- CaPt4Ag (F-43m): DFT (PBEsol) longitudinal speed of sound in a polycrystal 4.320 km/s, transverse speed of sound in a polycrystal 2.278 km/s, elastic Debye temperature 292.2 K
- NbRh2 (Fd-3m, no. 227): PET-OMat-S (machine-learned potential) longitudinal speed of sound in a polycrystal 5.968 km/s, transverse speed of sound in a polycrystal 3.255 km/s, elastic Debye temperature 431.5 K
- Ti6Ga2O (Fm-3m, no. 225): DFT (r2SCAN) longitudinal speed of sound in a polycrystal 6.380 km/s, transverse speed of sound in a polycrystal 3.281 km/s, elastic Debye temperature 446.4 K
- Ir7Cd (Fm-3m), on the lattice of Ir7Ga: DFT (PBEsol) longitudinal speed of sound in a polycrystal 5.491 km/s, transverse speed of sound in a polycrystal 3.003 km/s, elastic Debye temperature 413.4 K
- Cr3Au (Pm-3n, no. 223): PET-OMat-S (machine-learned potential) longitudinal speed of sound in a polycrystal 4.532 km/s, transverse speed of sound in a polycrystal 2.104 km/s, elastic Debye temperature 290.8 K
- double perovskite NaBa2O6I: DFT (PBEsol) longitudinal speed of sound in a polycrystal 5.089 km/s, transverse speed of sound in a polycrystal 2.939 km/s, elastic Debye temperature 399.9 K
- Sr2ZrRuO6 (Fm-3m, no. 225): MACE-MPA-0 (machine-learned potential) longitudinal speed of sound in a polycrystal 6.662 km/s, transverse speed of sound in a polycrystal 3.510 km/s, elastic Debye temperature 489.5 K
- PbTi2SnO6 (Fm-3m, no. 225): SevenNet-l3i5 (machine-learned potential) longitudinal speed of sound in a polycrystal 6.453 km/s, transverse speed of sound in a polycrystal 3.508 km/s, elastic Debye temperature 502.8 K
- Ir7Pb (Fm-3m, no. 225): SG4 longitudinal speed of sound in a polycrystal 5.129 km/s, transverse speed of sound in a polycrystal 2.876 km/s, elastic Debye temperature 387.1 K
- Sr2UZnO6 (Fm-3m, no. 225): SevenNet-l3i5 (machine-learned potential) longitudinal speed of sound in a polycrystal 5.063 km/s, transverse speed of sound in a polycrystal 2.529 km/s, elastic Debye temperature 347.1 K
- TaPd7 (Fm-3m): SevenNet-0 (machine-learned potential) longitudinal speed of sound in a polycrystal 4.557 km/s, transverse speed of sound in a polycrystal 2.063 km/s, elastic Debye temperature 277.6 K
- FeCo4Pt (F-43m, no. 216): MACE-MPA-0 (machine-learned potential) longitudinal speed of sound in a polycrystal 5.701 km/s, transverse speed of sound in a polycrystal 3.000 km/s, elastic Debye temperature 433.9 K
- pyrite-type PbO2 (Pa-3): DFT-LDA longitudinal speed of sound in a polycrystal 4.794 km/s, transverse speed of sound in a polycrystal 2.443 km/s, elastic Debye temperature 346.6 K
- Cr3Co (Pm-3n, no. 223): DFT-LDA (remark: doubtful) longitudinal speed of sound in a polycrystal 7.547 km/s, transverse speed of sound in a polycrystal 4.011 km/s, elastic Debye temperature 607.8 K
- CoCu3 (Pm-3m, no. 221): PET-OMat-S (machine-learned potential) longitudinal speed of sound in a polycrystal 4.967 km/s, transverse speed of sound in a polycrystal 2.425 km/s, elastic Debye temperature 358.0 K
- Pd (Fm-3m, no. 225): GFN1-xTB (tight binding) longitudinal speed of sound in a polycrystal 3.791 km/s, transverse speed of sound in a polycrystal 0.857 km/s, elastic Debye temperature 116.1 K [experiment: longitudinal speed of sound 4540 m/s, or 4.54 km/s (fcc, 293 K), transverse speed of sound 1900 m/s (fcc), Debye temperature 274 K (compiled low-temperature limit)]
- WPbO4 (P2_13, no. 198): PET-OMat-S (machine-learned potential) longitudinal speed of sound in a polycrystal 2.711 km/s, transverse speed of sound in a polycrystal 1.601 km/s, elastic Debye temperature 199.4 K
- PdSe2 (Pa-3, no. 205): DFT (r2SCAN) longitudinal speed of sound in a polycrystal 3.949 km/s, transverse speed of sound in a polycrystal 1.478 km/s, elastic Debye temperature 183.3 K
- CsRbAgBi (Amm2, no. 38): DFT (PBEsol) longitudinal speed of sound in a polycrystal 1.986 km/s, transverse speed of sound in a polycrystal 1.002 km/s, elastic Debye temperature 97.43 K
- Pt3Ni3Mg2 (Pmmm): DFT (r2SCAN) longitudinal speed of sound in a polycrystal 4.742 km/s, transverse speed of sound in a polycrystal 2.525 km/s, elastic Debye temperature 351.8 K
- Hf4S (Pm-3m, no. 221): MACE-MPA-0 (machine-learned potential) longitudinal speed of sound in a polycrystal 4.506 km/s, transverse speed of sound in a polycrystal 2.298 km/s, elastic Debye temperature 274.2 K
- LaMnTiSn2 (I-4m2, no. 119): DFT (r2SCAN) (remark: doubtful) longitudinal speed of sound in a polycrystal 4.140 km/s, transverse speed of sound in a polycrystal 2.186 km/s, elastic Debye temperature 251.2 K
- MnFe5Co6 (Cmmm, no. 65): DFT (PBEsol) (remark: doubtful) longitudinal speed of sound in a polycrystal 5.416 km/s, transverse speed of sound in a polycrystal 3.353 km/s, elastic Debye temperature 502.1 K
- ZnRhTe (F-43m, no. 216): SevenNet-l3i5 (machine-learned potential) longitudinal speed of sound in a polycrystal 4.106 km/s, transverse speed of sound in a polycrystal 1.667 km/s, elastic Debye temperature 209.0 K